Simulation summary

ilmenite-type NiTiO3 by DSH (remark: not the ground state) → magnetization M 0.40 μB per atom; vs lab value: saturation moment per atom = 0.446 μB (in a saturating field, 1.5 K, pulsed-field magnetisation)
IrNi (Pm-3m), on the lattice of IrAl by HSE12 → magnetization M 1.21 μB per atom